{"formula": "α-GaPO4", "sg": "P3121", "xc": "PBE0@PBE", "computed smallest direct gap [eV]": 7.242, "measured": "band gap 7.1 eV"}
{"formula": "monoclinic Pt₃S₂Se₄", "sg": "Cm", "xc": "DFT-PBE", "density of states within about 0.2 eV of the Fermi level [states/eV per atom]": 0.172}
{"formula": "wurtzite zinc monoselenide", "sg": "P6₃mc", "xc": "DFT (r2SCAN)", "elastic constant C13 [GPa]": 36.38, "elastic constant C33 [GPa]": 129.3, "elastic constant C44 [GPa]": 25.14, "Poisson's ratio (Hill average)": 0.300, "longitudinal speed of sound in a polycrystal [km/s]": 4.465, "transverse speed of sound in a polycrystal [km/s]": 2.384, "measured": "ZnSe (F-43m): longitudinal speed of sound 4.27 km/s (298 K), transverse speed of sound 2.46 km/s; ZnSe (zinc blende, F-43m): Poisson's ratio 0.28"}
{"formula": "monoclinic Sn₄Pd₃Au", "sg": "C2/m", "xc": "DFT-PBE", "formation energy [eV/atom]": -0.42}
{"formula": "rhombohedral NbBiK₄Cl₁₂", "sg": "R3̄m", "xc": "DFT-PBEsol", "remark": "doubtful", "electron effective mass [m_e]": 2.77}
{"formula": "hexagonal Ga₂Y", "sg": "P6/mmm", "case": "uniaxial strain ε = +3% along [0001]", "xc": "WC", "density of states within about 0.2 eV of the Fermi level [states/eV per atom]": 0.402, "mean Fermi velocity [10⁵ m/s]": 6.491}
{"formula": "hexagonal tin monocarbide (SnC)", "sg": "P6₃mc", "xc": "HSE06@PBE", "computed band gap [eV]": 1.66}
{"formula": "cubic In₆AsPO₈", "sg": "P23", "xc": "DFT-PBEsol", "remark": "doubtful: the gap is so narrow that the bands may be inverted", "electron effective mass [m_e]": 0.15}